calcite-type VBO$_3$ (space group R$\bar{3}$c, #167) | DFT-r2SCAN | max. atomic moment: 1.60 μB | saturation magnetisation μ_0M_s: 0.52 T | min(E$_{non}$-FM) − E$_{FM}$: 11 meV per magnetic atom; vs experiment: saturation moment per atom 0.362 μB (single crystal, static magnetisation)
scheelite CrErO$_4$ | r2SCAN+U (remark: 4f moments left out; the magnetic order is undecided) | max. atomic moment: 0.80 μB | saturation magnetisation μ_0M_s: 0.00 T | min(E$_{non}$-FM) − E$_{FM}$: -1 meV per magnetic atom
trigonal GaFe$_4$Mn (space group P$\bar{3}$m1, #164) | DFT-r2SCAN | max. atomic moment: 3.28 μB | saturation magnetisation μ_0M_s: 2.07 T | magnitude of the spin polarization at the Fermi level: 24 % | min(E$_{non}$-FM) − E$_{FM}$: 60 meV per magnetic atom
hexagonal CoTe (space group P6$_3$/mmc, #194) | r2SCAN+rVV10 | max. atomic moment: 1.49 μB | saturation magnetisation μ_0M_s: 0.00 T | magnitude of the spin polarization at the Fermi level: 0.00 % | min(E$_{non}$-FM) − E$_{FM}$: -15 meV per magnetic atom
cubic FeSi$_2$ (space group Fm$\bar{3}$m, #225) | DFT-r2SCAN | max. atomic moment: 0.94 μB | saturation magnetisation μ_0M_s: 0.00 T | magnitude of the spin polarization at the Fermi level: 0.00 % | min(E$_{non}$-FM) − E$_{FM}$: -15 meV per magnetic atom
orthorhombic Cu$_2$Y$_5$Te$_2$ (space group Cmce, #64) | r2SCAN+rVV10 (remark: the magnetic order is undecided) | max. atomic moment: 0.10 μB | saturation magnetisation μ_0M_s: 0.04 T | magnitude of the spin polarization at the Fermi level: 22 %
Nb5Co (space group Cmmm) | r2SCAN+rVV10 | max. atomic moment: 1.52 μB | saturation magnetisation μ_0M_s: 0.10 T | magnitude of the spin polarization at the Fermi level: 15 % | min(E$_{non}$-FM) − E$_{FM}$: 17 meV per magnetic atom
hexagonal Ni$_5$Y (space group P6/mmm, #191) | DFT-r2SCAN | max. atomic moment: 0.51 μB | saturation magnetisation μ_0M_s: 0.28 T | magnitude of the spin polarization at the Fermi level: 52 % | min(E$_{non}$-FM) − E$_{FM}$: 25 meV per magnetic atom
FeTi2(PO4)3 (space group R-3c) | r2SCAN+U (remark: the magnetic order is undecided) | max. atomic moment: 3.58 μB | saturation magnetisation μ_0M_s: 0.26 T | min(E$_{non}$-FM) − E$_{FM}$: 0.0 meV per magnetic atom
hexagonal Sc$_3$ZnN$_2$ (space group P6$_3$/mmc, #194) | DFT-r2SCAN | max. atomic moment: 0.03 μB | saturation magnetisation μ_0M_s: 0.02 T | magnitude of the spin polarization at the Fermi level: 27 %
hexagonal Fe$_3$Sc$_2$Si (space group P6$_3$/mmc, #194) | DFT-r2SCAN | max. atomic moment: 2.37 μB | saturation magnetisation μ_0M_s: 0.00 T | magnitude of the spin polarization at the Fermi level: 0.00 % | min(E$_{non}$-FM) − E$_{FM}$: -53 meV per magnetic atom
tetragonal FeLiP (space group P4/nmm, #129) | DFT-r2SCAN (remark: the magnetic order is undecided) | max. atomic moment: 0.47 μB | saturation magnetisation μ_0M_s: 0.00 T | magnitude of the spin polarization at the Fermi level: 0.00 % | min(E$_{non}$-FM) − E$_{FM}$: -2 meV per magnetic atom
Sc2Co3Cu (space group R-3m) | DFT-r2SCAN | max. atomic moment: 1.60 μB | saturation magnetisation μ_0M_s: 0.47 T | magnitude of the spin polarization at the Fermi level: 2 % | min(E$_{non}$-FM) − E$_{FM}$: 12 meV per magnetic atom
hexagonal Ca$_5$As$_3$ (space group P6$_3$/mcm, #193) | DFT-r2SCAN (remark: the magnetic order is undecided) | max. atomic moment: 0.06 μB | saturation magnetisation μ_0M_s: 0.05 T | magnitude of the spin polarization at the Fermi level: 4 %
triclinic Pb$_2$CuP$_2$O$_8$ (space group P$\bar{1}$, #2) | r2SCAN+U | max. atomic moment: 0.72 μB | saturation magnetisation μ_0M_s: 0.00 T | min(E$_{non}$-FM) − E$_{FM}$: -9 meV per magnetic atom
Mn3Ga2O8 (space group C2/m) | r2SCAN+U (remark: the magnetic order is undecided) | max. atomic moment: 3.35 μB | saturation magnetisation μ_0M_s: 0.93 T | min(E$_{non}$-FM) − E$_{FM}$: 1 meV per magnetic atom
monoclinic V$_5$TiC$_4$ (space group C2/m, #12) | DFT-r2SCAN (remark: the magnetic order is undecided) | max. atomic moment: 0.10 μB | saturation magnetisation μ_0M_s: 0.04 T | magnitude of the spin polarization at the Fermi level: 8 % | min(E$_{non}$-FM) − E$_{FM}$: 1 meV per magnetic atom
orthorhombic FeLa$_3$O$_6$ (space group Cmc2$_1$, #36) | r2SCAN+U+rVV10 | max. atomic moment: 3.73 μB | saturation magnetisation μ_0M_s: 0.37 T | min(E$_{non}$-FM) − E$_{FM}$: 1 meV per magnetic atom
cubic Au$_4$K$_3$Cs$_{12}$ (space group Im$\bar{3}$m, #229) | DFT-r2SCAN | max. atomic moment: 0.10 μB | saturation magnetisation μ_0M_s: 0.00 T | magnitude of the spin polarization at the Fermi level: 0.00 %
monoclinic Sc$_3$AsTe (space group P2$_1$/m, #11) | r2SCAN+rVV10 (remark: the magnetic order is undecided) | max. atomic moment: 0.22 μB | saturation magnetisation μ_0M_s: 0.00 T | magnitude of the spin polarization at the Fermi level: 0.00 % | min(E$_{non}$-FM) − E$_{FM}$: -3 meV per magnetic atom
In3MoO7 (space group P21) | r2SCAN+U (remark: the magnetic order is undecided) | max. atomic moment: 0.48 μB | saturation magnetisation μ_0M_s: 0.09 T
rhombohedral InAg$_6$F$_{12}$ (space group R$\bar{3}$, #148) | DFT-r2SCAN | max. atomic moment: 0.32 μB | saturation magnetisation μ_0M_s: 0.12 T | min(E$_{non}$-FM) − E$_{FM}$: 3 meV per magnetic atom
Pr4N3 (space group R-3m) | DFT-PBEsol (remark: 4f moments left out) | max. atomic moment: 0.03 μB | saturation magnetisation μ_0M_s: 0.03 T | magnitude of the spin polarization at the Fermi level: 23 %
MnCoSi4 (space group I4/m) | DFT-r2SCAN | max. atomic moment: 3.06 μB | saturation magnetisation μ_0M_s: 0.13 T | magnitude of the spin polarization at the Fermi level: 11 % | min(E$_{non}$-FM) − E$_{FM}$: -19 meV per magnetic atom